{"compound": "Cs4BiBr3", "space_group": "C2/m, #12", "method": "HSE06+D3", "cell volume per atom [Å^3/atom]": 39.9}
{"compound": "CsPb2Br2Cl3", "space_group": "I4cm, #108", "method": "PBE", "cell volume per atom [Å^3/atom]": 34.5}
{"compound": "LiV2O4", "space_group": "P4_1, #76", "experiment": "LiV2O4 (Fd-3m): volume = 10.00 Å³/atom (295 K, diffraction)", "method": "r2SCAN+U", "cell volume per atom [Å^3/atom]": 10.1}
{"compound": "TiCCl5F3", "space_group": "P-1, #2", "method": "r2SCAN+rVV10", "cell volume per atom [Å^3/atom]": 21.3}